DFT results

Compound & Symmetry & System & observed & Theory & Remark & Highest zone-center phonon frequency [cm-1] \\
\hline
ZrNbC2 & P-3m1 & - & - & MACE-MPA-0 (machine-learned potential) & without LO-TO splitting & 536 \\
CaRu2As2 & #139 & - & - & PET-OMAD-S (machine-learned potential) & without LO-TO splitting & 282 \\
D022 niobium trialuminide & #139 & - & - & PET-OMAD-S (machine-learned potential) & without LO-TO splitting & 337 \\
hexagonal hafnium diboride & - & at 2.5 GPa & - & PET-MAD-S 1.6 (machine-learned potential) & without LO-TO splitting & 777 \\
ZrPtGe & F-43m & -2% uniaxial strain along [110] & - & SevenNet-l3i5 (machine-learned potential) & without LO-TO splitting & 191 \\
RuCuAl2 & P4/mmm & - & - & PW91 & without LO-TO splitting & 395 \\
alpha-quartz beryllium fluoride & - & - & - & GGA-PBEsol & without LO-TO splitting & 867 \\
InBPSb & R3m & - & - & PET-MAD-S 1.6 (machine-learned potential) & without LO-TO splitting & 687 \\
HfPtSi & #62 & - & - & GGA-PBEsol & without LO-TO splitting & 400 \\
AlB2-type MgB2 & P6/mmm & at 10 GPa & - & GGA-PBEsol & without LO-TO splitting & 719 \\
LiBGeSe4 & #82 & - & - & GGA-PBEsol & without LO-TO splitting & 598 \\
ZrTi2TaN4 & P4mm & - & - & MACE-MPA-0 (machine-learned potential) & without LO-TO splitting & 590 \\
alpha-tin & #227 & +1% uniaxial strain along [111] & Sn (alpha-Sn, diamond structure, Fd-3m): highest zone-centre phonon 197 cm⁻¹ (film, Raman spectroscopy) & GGA-PBEsol & without LO-TO splitting & 182 \\
Pd2AuSbSn & #156 & - & - & GGA-PBEsol & without LO-TO splitting & 195 \\
K2NiF4-type strontium orthotitanate & - & - & highest zone-centre phonon 578 cm⁻¹ (powder, Raman) & GGA-PBEsol & without LO-TO splitting & 557 \\
CsCl-type ruthenium aluminide & - & at 6 GPa & - & PET-OMAD-S (machine-learned potential) & without LO-TO splitting & 335 \\
TaVN2 & #44 & - & - & GGA-PBEsol & without LO-TO splitting & 675 \\
ZrAgCuAl & #99 & - & - & SevenNet-0 (machine-learned potential) & without LO-TO splitting & 301 \\
YScAlN3 & P3m1 & - & - & SevenNet-l3i5 (machine-learned potential) & without LO-TO splitting & 701 \\
OsSe2 & Pa-3 & - & - & GGA-PBEsol & without LO-TO splitting & 276 \\
B1 sodium bromide & - & at 0.5 GPa & NaBr (Fm-3m): highest zone-centre phonon 135 cm⁻¹ (film, far-infrared transmission) & PET-OMAD-S (machine-learned potential) & without LO-TO splitting & 143 \\
rock-salt tantalum carbide & - & at 8 GPa & - & GGA-PBEsol & without LO-TO splitting & 590 \\
fluorite-type AuGa2 & - & - & - & CHGNet 0.3.0 (machine-learned potential) & without LO-TO splitting & 98 \\
thallium bismuth selenide (TlBiSe2) & #166 & - & - & PET-OMAD-S (machine-learned potential) & without LO-TO splitting & 144 \\
niobium phosphide (NbP) & #109 & at 3 GPa & NbP (I41md) at ambient pressure: highest zone-centre phonon 391 cm⁻¹ (single crystal, Raman at room temperature) & GGA-PBEsol & without LO-TO splitting & 398 \\
ordered Hf0.5Ti0.5Si2 & #22 & - & - & PET-OMat-S (machine-learned potential) & without LO-TO splitting & 384 \\
TiCu2Ga & #225 & - & - & PET-OMAD-S (machine-learned potential) & without LO-TO splitting & 243 \\
B2 IrAl & - & -0.5% biaxial strain in the (001) plane & - & GGA-PBE & without LO-TO splitting & 293 \\
vacancy-ordered double perovskite Rb2WCl6 & Fm-3m & - & highest zone-centre phonon 348 cm⁻¹ (powder, Raman) & GGA-PBEsol & without LO-TO splitting & 349 \\
Ag2CuAl & P3m1 & - & - & GGA-PBEsol & without LO-TO splitting & 303 \\
zinc-blende aluminum arsenide & #216 & +3% uniaxial strain along [001] & unstrained AlAs (zinc blende, F-43m): highest zone-centre phonon 363 cm⁻¹ (Raman) & GGA-PBE & without LO-TO splitting & 344 \\
hcp cadmium & - & - & - & GGA-PBEsol & without LO-TO splitting & 115 \\